## NiPtF₆ (R3̄), +1.5% biaxial strain in (101̄0), no Poisson relaxation
r2SCAN results
max. atomic spin moment ms: 1.738 μB
energy difference ΔE with respect to the unstrained lattice: 2.211 meV per atom
⟨σ∥⟩ (tension positive): 1.920 GPa

## MnAlF₅ (Immm), +2.4% (100) biaxial strain
HSE06 results
max. atomic spin moment ms: 4.466 μB
energy difference ΔE with respect to the unstrained lattice: 9.614 meV per atom
⟨σ∥⟩ (tension positive): 4.975 GPa
lab value: unstrained MnAlF5 (phase not stated): ordered moment = 4.05 μB (for Mn, 1.2 K)

## AgMnInTe₃ (P1)
WC results
max. atomic spin moment ms: 4.177 μB

## VO2 (Pnnm), on the lattice of MnO2
HSE06 results
max. atomic spin moment ms: 0.871 μB

## Sr₂RuAlO₆ (Fm3̄m), +1.5% (001) biaxial strain
HSE12s results
remark: not the ground state
max. atomic spin moment ms: 1.861 μB
energy difference ΔE with respect to the unstrained lattice: 5.349 meV per atom
⟨σ∥⟩ (tension positive): 4.971 GPa

## Li2AuCoO4 (Pm)
mBEEF results
max. atomic spin moment ms: 1.599 μB

## Lu₂CrAuC (P4/mmm), under an applied pressure of 4 GPa
r2SCAN results
remark: doubtful: differences from other cells or methods may come from unequal k-meshes, smearings or other settings
max. atomic spin moment ms: 2.373 μB

## Cd₃Mn₃Se₄Te₂ (P3m1)
r2SCAN results
remark: not the ground state
max. atomic spin moment ms: 4.537 μB

## WVTe₄ (R3m)
HSEsol results
max. atomic spin moment ms: 1.448 μB

## CrTiSi3C5 (P3m1)
r2SCAN results
max. atomic spin moment ms: 1.935 μB

## NiSc₂SiO₆ (R3̄)
LDA results
max. atomic spin moment ms: 1.543 μB

## Cs₂PuBr₅Cl (Cm)
TM results
max. atomic spin moment ms: 4.289 μB

## MnCoZn₄ (P4/mmm)
HSE06 results
remark: doubtful: the run may have ended in a false, metastable or unconverged electronic or spin state
max. atomic spin moment ms: 4.254 μB

## spinel Ni₂GeO₄, -1% (001) biaxial strain
HSE06 results
max. atomic spin moment ms: 1.736 μB
energy difference ΔE with respect to the unstrained lattice: 2.072 meV per atom
⟨σ∥⟩ (tension positive): -3.379 GPa
lab value: unstrained Ni2GeO4 (spinel, Fd-3m): ordered moment = 2.2 μB (for Ni, neutron diffraction)

## SrCu₃O₄ (Cmmm), -0.5% [010] uniaxial strain
HSE06 results
remark: doubtful
max. atomic spin moment ms: 0.650 μB

## Ag₂MnGeS₄ (I4̄)
PBEsol results
max. atomic spin moment ms: 3.984 μB

## ScSbNi2O6 (R3)
SCAN+rVV10 results
remark: not the ground state
max. atomic spin moment ms: 1.678 μB
lab value: ordered moment = 1.72 μB (for Ni, 4 K, neutron powder diffraction)

## MoGaOBr4 (C2)
r²SCAN+rVV10 results
max. atomic spin moment ms: 0.863 μB

## NaCoO₂ (P4/nmm)
r2SCAN results
remark: not the ground state
max. atomic spin moment ms: 2.830 μB

## FeCN₂ (R3̄m), keeping the MnCN₂ lattice
r2SCAN results
max. atomic spin moment ms: 3.567 μB

## VPt (Pm3̄m), keeping the VRu lattice
WC results
max. atomic spin moment ms: 1.123 μB

## Mn₂SnS₄ (Cmmm), under +2.25% shear between [010] and [100]
rev-vdW-DF2+SOC results
max. atomic spin moment ms: 4.165 μB
magnitude of the largest atomic orbital magnetic moment: 0.007 μB

## BaNiZnF6 (P312)
r2SCAN results
max. atomic spin moment ms: 1.757 μB

## K₂MnCl₅Br (I4mm)
r2SCAN results
max. atomic spin moment ms: 3.037 μB